Calculated properties

Al<sub>3</sub>TaO<sub>7</sub> [C222<sub>1</sub>]
functional: hybrid DFT (HSE06)
atomic volume: 10.0 Å³/atom

BaSr<sub>3</sub>Pt<sub>2</sub>I<sub>2</sub> [Pm]
functional: DFT-PBEsol
atomic volume: 32.2 Å³/atom

Co<sub>2</sub>PdPt [P4/mmm]
functional: EAM (force field)
atomic volume: 13.0 Å³/atom

SrCaHg2Sn2 [P3m1]
functional: DFT (r2SCAN)
atomic volume: 27.8 Å³/atom

ZrNiSi<sub>2</sub> [P4/nmm]
functional: DFT (LDA)
atomic volume: 14.6 Å³/atom

Ca<sub>3</sub>PdAs<sub>4</sub> [Immm]
functional: hybrid DFT (HSE06)
atomic volume: 24.4 Å³/atom

BeInAlSe<sub>3</sub>S [P1]
functional: hybrid DFT (HSE06)
atomic volume: 23.4 Å³/atom

LaPtI [P-3m1], +0.75% biaxial strain parallel to (0001)
functional: r2SCAN+D3(BJ)
atomic volume: 32.7 Å³/atom

hexagonal-diamond germanium [P6<sub>3</sub>/mmc], +1.2% biaxial strain parallel to (11-20)
functional: SevenNet-l3i5 (machine-learned potential)
atomic volume: 24.2 Å³/atom
experiment: unstrained Ge (Fd-3m): volume 22.63 Å³/atom (diffraction)

Mn2FeGa [F-43m]
functional: HSE12
remark: doubtful
atomic volume: 15.6 Å³/atom

InAl<sub>3</sub>P<sub>2</sub>Sb<sub>2</sub> [Amm2]
functional: PET-MAD-S 1.6 (machine-learned potential)
atomic volume: 25.9 Å³/atom

magnesium aluminate spinel, uniaxial [110] strain of -0.8%
functional: DFT (r2SCAN)
atomic volume: 9.4 Å³/atom
experiment: unstrained MgAl2O4 (Fd-3m): volume 9.87 Å³/atom (diffraction)

Sr<sub>3</sub>Ga<sub>2</sub>O<sub>6</sub> [I4/mmm]
functional: DFT-PBEsol
atomic volume: 13.5 Å³/atom

CsCl-type potassium hydride [Pm-3m], -1.2% biaxial strain parallel to (001)
functional: DFT (r2SCAN)
atomic volume: 18.6 Å³/atom
experiment: unstrained KH (Fm-3m): volume 23.15 Å³/atom (diffraction)

LiAg<sub>3</sub>TiSe<sub>4</sub> [P-43m]
functional: hybrid DFT (HSE06)
atomic volume: 26.1 Å³/atom

CdSiBi<sub>2</sub> [I-42d], uniaxial [100] strain of -2%
functional: DFT (LDA)
atomic volume: 31.8 Å³/atom

ordered Cd<sub>0.8</sub>Zn<sub>0.2</sub>S [I-4m2]
functional: DFT-PBEsol
atomic volume: 23.5 Å³/atom

Mg3Te2S [Cc], at 1 GPa
functional: MACE-MPA-0 (machine-learned potential)
atomic volume: 29.7 Å³/atom

ordered CdSe<sub>0.125</sub>Te<sub>0.875</sub> [P-4m2]
functional: PET-OMat-S (machine-learned potential)
atomic volume: 35.5 Å³/atom

TiAlSb [P4/nmm]
functional: PET-OMat-S (machine-learned potential)
atomic volume: 19.7 Å³/atom

delafossite copper gallium oxide
functional: hybrid DFT (HSE06)
atomic volume: 11.0 Å³/atom
experiment: volume 11.32 Å³/atom (diffraction)

Zr2TaC3 [P-3m1]
functional: rev-vdW-DF2
atomic volume: 12.3 Å³/atom

BaIn<sub>2</sub>O<sub>4</sub> [I4<sub>1</sub>/amd]
functional: DFT-PBEsol
atomic volume: 16.0 Å³/atom
experiment: BaIn2O4 (P21/c): volume 14.68 Å³/atom (diffraction)

AuPd [Pmmn]
functional: DFT (r2SCAN)
atomic volume: 16.2 Å³/atom